DFT (LDA) predicts that a (010)-oriented surface of monoclinic Pb3Sn2S5 (space group C2/m) (11.7 Å thick film) has an E_vac − E_CBM of 3.57 eV. DFT-PBE predicts that orthorhombic HfGeO4 (space group Ima2) has a computed band gap of 3.89 eV. DFT-PBE predicts that Co replacing Cr (Co_Cr) in tetragonal CuAlCr4S8 (space group I-4m2) (1/8 substitution) has a unit-cell parameter a of 7.012 Å, a unit-cell parameter c of 9.906 Å, an average of the 6 shortest interatomic distances from the doping site of 2.320 Å and a change in cell volume per atom of -1.554 %. DFT-r2SCAN predicts that Br replacing S (Br_S) (site 2 of 3) in monoclinic TiSn3S4Se4 (space group Cm) (1/8 substitution) has a substitutional energy of -0.73 eV. DFT-r2SCAN predicts that the (100) surface of YSc2InN4 (space group I4/mmm) (7.0 Å film) has an avg. NN distance r_NN of 2.267 Å, a film thickness t from the outermost nuclear positions of 4.726 Å and a smallest interatomic separation of 2.215 Å. PBE+D3(BJ) predicts that a two-dimensional crystal of orthorhombic VOCl (space group Pmmn) (1-layer slab) has an electronic DOS in a window of about ±0.2 eV centered on the Fermi energy of 0.751 states/eV per atom, a spin polarization around the Fermi energy of 100 % and a maximum spin magnetic moment on a single atom of 1.880 μB. DFT-PBE predicts that the (100) surface of Ga2BAs3 (space group Imm2) (3.8 Å film) has a surface energy per unit area of 0.44 J m-2. DFT-PBE gives monoclinic ZrHf2N4 (space group Pm) a unit-cell parameter a of 8.140 Å, a lattice constant b of 3.631 Å and a unit-cell parameter c of 8.518 Å. DFT-PBEsol predicts that orthorhombic ordered AlP0.5As0.5 (space group Pmc21) has an average high-frequency dielectric constant of 8.982 and a static refractive index n(0) averaged over directions of 2.997. r2SCAN+D3(BJ) gives a two-dimensional crystal of monoclinic AgP2VSe6 (space group C2) (1-layer slab) (remark: doubtful: the cells may differ in a second way, such as a distortion that only some of them made, so their differences needn't come from the stated change) an E_vac − E_CBM of 5.11 eV. DFT-r2SCAN gives a neutral O-site vacancy (V_O) (site 2 of 8) in monoclinic ordered Mg0.5Zn0.5O (space group Cm) (32-atom cell, chemical potentials of the pure elements) (remark: doubtful: it includes the strain energy of another functional's geometry) an E_f of 5.86 eV. DFT-PBEsol predicts that a neutral Si-site vacancy (V_Si) (site 1 of 3) in monoclinic SiO2 (space group C2) (supercell size: 24 atoms, chemical potential limit: O-rich) has an E_f of 5.85 eV. rigid-ion Morse (force field) predicts that tetragonal Zn2GeO4 (space group I-42d) has an average volume per atom of 12.0 Å^3/atom. In experiments on Zn2GeO4 (R-3), the volume is 13.41 Å³/atom (diffraction). HSE06@PBE predicts that a neutral Se-site vacancy (V_Se) (site 1 of 4) in orthorhombic ordered W0.75Mo0.25Se2 (space group Pmm2) (periodic cell with 24 atoms) has a computed largest energy gap near the Fermi level of 1.079 eV and a computed energy separation between the highest filled and lowest empty states of 1.079 eV. DFT-PBEsol predicts that orthorhombic Ti2CrN3 (space group Immm) has an E_f of -1.46 eV per atom. SevenNet-0 (machine-learned potential) predicts that a neutral Se-on-S antisite (Se_S) in rhombohedral TlAlSSe (space group R3m) (28-atom cell, chemical potentials of the pure elements) has an E_f of 0.23 eV. DFT-PBE predicts that rock salt HfN has an average volume per atom of 11.5 Å^3/atom. Measurements on it find a volume of 11.53 Å³/atom (diffraction). DFT-PBEsol gives a (010)-oriented surface of orthorhombic IrPt (space group Pmmn) (5.8 Å thick film) an E_vac − E_F of 5.64 eV. DFT-HSE06 gives a (001)-oriented surface of orthorhombic CsI3 (space group Pnma) (10.1 Å thick film) a VBM depth below vacuum of 6.48 eV. DFT-r2SCAN gives a two-dimensional crystal of 3R-MoSSe (1-layer slab) (remark: doubtful: it includes the strain energy of another functional's geometry) an E_f of -0.84 eV per atom. PBE+D3(BJ) gives tetragonal SnCuO2 (space group P4mm) a unit-cell parameter a of 3.859 Å and a unit-cell parameter c of 4.043 Å. DFT-HSE06 predicts that a neutral Se-site vacancy (V_Se) in a sheet of HfSe2 (periodic cell with 36 atoms) has a VBM depth below vacuum of 4.73 eV. DFT-PBE gives orthorhombic ordered PtGe0.5Si0.5 (space group Pmn21) a unit-cell parameter a of 3.655 Å, a lattice constant b of 5.804 Å, a unit-cell parameter c of 6.078 Å, a crystallographic density D_x of 12.64 g/cm³, an avg. NN distance r_NN of 2.479 Å and a smallest interatomic separation of 2.437 Å. HSE06@PBE gives a two-dimensional crystal of AlIn4GaTe3Se3 (remark: doubtful) an E_vac − E_CBM of 3.68 eV.